Calculated properties

crystal	space group	functional	remark	result	experiment
α-Na2Ti3Cl8	-	r2SCAN+U	the magnetic order is undecided	highest magnetic moment on any atom 1.57 μB; μ_0M_s 0.07 T; ferromagnetic stabilization energy relative to the lowest competing magnetic order -17 meV per magnetic atom	-
V4AlSn	P3m1	r2SCAN meta-GGA	-	highest magnetic moment on any atom 2.01 μB; μ_0M_s 0.18 T; absolute spin polarisation at the Fermi level 45 %	-
CuV4O11	Cm	r2SCAN+U	the magnetic order is undecided	highest magnetic moment on any atom 0.72 μB; μ_0M_s 0.06 T; ferromagnetic stabilization energy relative to the lowest competing magnetic order 0.0 meV per magnetic atom	-
KOsF6	R-3	r2SCANh	the magnetic order is undecided	highest magnetic moment on any atom 1.44 μB; μ_0M_s 0.00 T; ferromagnetic stabilization energy relative to the lowest competing magnetic order 0.0 meV per magnetic atom	-
Sm3Co6Sn5	Immm	DFT (PBEsol)	4f moments left out	highest magnetic moment on any atom 1.22 μB; μ_0M_s 0.00 T; absolute spin polarisation at the Fermi level 0.00 %; ferromagnetic stabilization energy relative to the lowest competing magnetic order -33 meV per magnetic atom	-
Mg7NiO8	P4/mmm	r2SCAN+U	-	highest magnetic moment on any atom 1.66 μB; μ_0M_s 0.00 T; ferromagnetic stabilization energy relative to the lowest competing magnetic order -94 meV per magnetic atom	-
FeCo6	R-3	r2SCAN+rVV10	-	highest magnetic moment on any atom 2.87 μB; μ_0M_s 2.09 T; absolute spin polarisation at the Fermi level 65 %; ferromagnetic stabilization energy relative to the lowest competing magnetic order 178 meV per magnetic atom	-
Mn6Si2B	P-62m	r2SCAN meta-GGA	-	highest magnetic moment on any atom 3.04 μB; μ_0M_s 1.91 T; absolute spin polarisation at the Fermi level 0.00 %; ferromagnetic stabilization energy relative to the lowest competing magnetic order 31 meV per magnetic atom	-
Zn2Fe3CrO8	R-3m	r2SCAN+U	-	highest magnetic moment on any atom 4.01 μB; μ_0M_s 0.94 T; ferromagnetic stabilization energy relative to the lowest competing magnetic order -28 meV per magnetic atom	-
GdTaSi	I4/mmm	r2SCAN meta-GGA	-	highest magnetic moment on any atom 7.26 μB; μ_0M_s 0.00 T; absolute spin polarisation at the Fermi level 0.00 %; ferromagnetic stabilization energy relative to the lowest competing magnetic order -16 meV per magnetic atom	-
Cd3MnTe4	Pmm2	HSE06 hybrid DFT	-	highest magnetic moment on any atom 4.52 μB; μ_0M_s 0.00 T	-
MgCoZr(PO4)3	R3c	r2SCAN+U	-	highest magnetic moment on any atom 3.06 μB; μ_0M_s 0.00 T; ferromagnetic stabilization energy relative to the lowest competing magnetic order -23 meV per magnetic atom	-
Ti5FeSb2	I4/mcm	r2SCAN meta-GGA	the magnetic order is undecided	highest magnetic moment on any atom 2.29 μB; μ_0M_s 0.21 T; absolute spin polarisation at the Fermi level 17 %; ferromagnetic stabilization energy relative to the lowest competing magnetic order 2 meV per magnetic atom	-
Fe5Zn4	I4/mmm	r2SCAN meta-GGA	-	highest magnetic moment on any atom 2.80 μB; μ_0M_s 1.34 T; absolute spin polarisation at the Fermi level 42 %; ferromagnetic stabilization energy relative to the lowest competing magnetic order 98 meV per magnetic atom	-
Ca2CoSi2O7	P-42_1m	r2SCAN+U	-	highest magnetic moment on any atom 2.50 μB; μ_0M_s 0.00 T; ferromagnetic stabilization energy relative to the lowest competing magnetic order -3 meV per magnetic atom	ordered moment 3.1 μB (for Co, give or take 0.2, at 2 K, by neutron diffraction, on a single crystal)
TcCo	P4/mmm	r2SCAN meta-GGA	-	highest magnetic moment on any atom 1.36 μB; μ_0M_s 0.67 T; absolute spin polarisation at the Fermi level 34 %; ferromagnetic stabilization energy relative to the lowest competing magnetic order 67 meV per magnetic atom	-
NiHfF6	Fm-3m	HSE06 hybrid DFT	the magnetic order is undecided	highest magnetic moment on any atom 1.78 μB; μ_0M_s 0.00 T	-
HfMn6GaSn5	P-6m2	r2SCAN meta-GGA	-	highest magnetic moment on any atom 3.49 μB; μ_0M_s 0.00 T; absolute spin polarisation at the Fermi level 0.00 %; ferromagnetic stabilization energy relative to the lowest competing magnetic order -22 meV per magnetic atom	-
Mn3Fe	Immm	r2SCAN meta-GGA	-	highest magnetic moment on any atom 3.30 μB; μ_0M_s 0.00 T; absolute spin polarisation at the Fermi level 0.00 %	-
Bi2NiO6	P4_2/mnm	r2SCAN meta-GGA	-	highest magnetic moment on any atom 1.59 μB; μ_0M_s 0.00 T; ferromagnetic stabilization energy relative to the lowest competing magnetic order -17 meV per magnetic atom	-
Sc4Mg3Fe	Im-3m	r2SCAN meta-GGA	-	highest magnetic moment on any atom 2.96 μB; μ_0M_s 0.00 T; absolute spin polarisation at the Fermi level 0.00 %; ferromagnetic stabilization energy relative to the lowest competing magnetic order -66 meV per magnetic atom	-
Ni2Mn3O8	R-3m	r2SCAN+U	-	highest magnetic moment on any atom 2.69 μB; μ_0M_s 0.75 T; ferromagnetic stabilization energy relative to the lowest competing magnetic order -48 meV per magnetic atom	-
ZrNi3Ge2	C2/m	r2SCAN+rVV10	the magnetic order is undecided	highest magnetic moment on any atom 0.24 μB; μ_0M_s 0.00 T; absolute spin polarisation at the Fermi level 0.00 %; ferromagnetic stabilization energy relative to the lowest competing magnetic order -2 meV per magnetic atom	-
CuMg2IrO6	P2_1/c	r2SCAN meta-GGA	-	highest magnetic moment on any atom 0.91 μB; μ_0M_s 0.00 T; absolute spin polarisation at the Fermi level 0.00 %; ferromagnetic stabilization energy relative to the lowest competing magnetic order -23 meV per magnetic atom	-
Sc5As2	C2/c	r2SCAN meta-GGA	-	highest magnetic moment on any atom 0.23 μB; μ_0M_s 0.11 T; absolute spin polarisation at the Fermi level 4 %; ferromagnetic stabilization energy relative to the lowest competing magnetic order 7 meV per magnetic atom	-
CrAl7	Fm-3m	r2SCAN meta-GGA	-	highest magnetic moment on any atom 3.24 μB; μ_0M_s 0.33 T; absolute spin polarisation at the Fermi level 12 %; ferromagnetic stabilization energy relative to the lowest competing magnetic order 197 meV per magnetic atom	-
Mo3Cr2MnB4	Amm2	r2SCAN meta-GGA	-	highest magnetic moment on any atom 2.79 μB; μ_0M_s 0.00 T; absolute spin polarisation at the Fermi level 0.00 %; ferromagnetic stabilization energy relative to the lowest competing magnetic order -4 meV per magnetic atom	-
NdMoO4	C2/c	HSE06 hybrid DFT	4f moments left out	highest magnetic moment on any atom 0.46 μB; μ_0M_s 0.00 T; ferromagnetic stabilization energy relative to the lowest competing magnetic order -4 meV per magnetic atom	-
CeCu4Ga4Al4	I4/mmm	r2SCAN meta-GGA	the magnetic order is undecided	highest magnetic moment on any atom 0.87 μB; μ_0M_s 0.00 T; absolute spin polarisation at the Fermi level 0.00 %	-
Sr5Cr5O14	R-3m	r2SCAN+U	-	highest magnetic moment on any atom 2.30 μB; μ_0M_s 0.00 T; absolute spin polarisation at the Fermi level 99 %; ferromagnetic stabilization energy relative to the lowest competing magnetic order -68 meV per magnetic atom	-
Sr2FeTaO6	P2_1/c	r2SCAN meta-GGA	-	highest magnetic moment on any atom 3.94 μB; μ_0M_s 0.00 T; ferromagnetic stabilization energy relative to the lowest competing magnetic order -31 meV per magnetic atom	-
Na5Gd4Si4O16F	I-4	r2SCAN meta-GGA	the magnetic order is undecided	highest magnetic moment on any atom 6.87 μB; μ_0M_s 0.00 T; ferromagnetic stabilization energy relative to the lowest competing magnetic order -1 meV per magnetic atom	-